DFT results

| Crystal | Symmetry | System | Theory | V/N [A^3/atom] | observed |
|---|---|---|---|---|---|
| indium(III) phosphide (InP) | - | +2% axial strain in the [111] direction | GFN1-xTB (tight binding) | 26.9 | unstrained InP (F-43m): volume = 25.27 Å³/atom (diffraction) |
| Al1 Ga1 Sb2 | No. 115 | - | PET-OMAD-S (machine-learned potential) | 28.8 | - |
| YZrB4 | Pmmm | - | PET-OMAD-S (machine-learned potential) | 10.9 | - |
| YPd2Si2 | I4/mmm | - | DFT-r2SCAN | 17.0 | - |
| TlSe-type thallium indium sulfide | - | - | DFT-r2SCAN | 26.1 | TlInS2 (P63/mmc): volume = 23.43 Å³/atom (diffraction) |
| Cl1 F3 Na4 | No. 221 | - | BLYP | 16.6 | - |
| zinc(II) oxide (ZnO) | - | - | DFT-PBEsol | 11.9 | volume = 11.90 Å³/atom (298 K, diffraction) |
| cubic cerium(IV) oxide | - | biaxially strained by +1% in the (001) plane | DFT-PBEsol | 13.3 | unstrained CeO2 (Fm-3m): volume = 13.18 Å³/atom (298 K, diffraction) |
| Al1 Ba1 Ge1 | No. 109 | - | PET-OMat-S (machine-learned potential) | 28.5 | - |
| B1 barium sulphide | - | - | DFT-PBEsol | 31.9 | volume = 32.58 Å³/atom (diffraction) |
| LuZr2B6 | R-3m | - | PET-OMAD-S (machine-learned potential) | 10.2 | - |
| zinc-blende aluminium nitride | - | - | DFT-PBE | 10.7 | AlN (P63mc): volume = 10.43 Å³/atom (diffraction) |
| S3 Te1 Zn4 | No. 215 | - | PET-OMAD-S (machine-learned potential) | 21.3 | - |
| antifluorite disodium telluride | - | - | DFT-r2SCAN | 32.3 | volume = 32.42 Å³/atom (diffraction) |
| Al3 Co1 Ni1 Pt1 | No. 99 | - | DFT-PBE | 12.8 | - |
| Ge1 Si3 | No. 115 | biaxially strained by +3.6% in the (110) plane | PET-OMAD-S (machine-learned potential) | 21.3 | - |
| titanium orthosilicate (TiSiO$_{4}$) | No. 119 | +2.4% axial strain in the [110] direction | PBEsol+U | 10.2 | - |
| rhombohedral LiNO3 | R-3c, no. 167 | - | PET-OMAD-S (machine-learned potential) | 9.5 | - |
| cubic Ca$_{3}$PCl$_{3}$ | - | biaxially strained by +3% in the (001) plane | PET-MAD-S 1.6+D3(BJ) (machine-learned potential) | 27.2 | unstrained Ca3PCl3 (Pm-3m): volume = 26.22 Å³/atom (diffraction) |
| caesium silver antimony chloride double perovskite | No. 225 | biaxially strained by +2.4% in the (111) plane | DFT-PBEsol | 30.1 | unstrained Cs2AgSbCl6 (Fm-3m): volume = 30.32 Å³/atom (213 K, diffraction) |
| MgZn2O3 | P3m1 | - | DFT-PBEsol | 11.8 | - |
| S3 Sc4 Se1 | No. 221 | - | DFT-PBEsol | 17.7 | - |
| hexagonal LiO | P63/mmc | - | BLYP+D3(BJ) | 7.8 | volume = 8.47 Å³/atom (diffraction) |
| B11 ZrAg | No. 129 | - | DFT (LDA) | 18.9 | volume = 19.85 Å³/atom (diffraction) |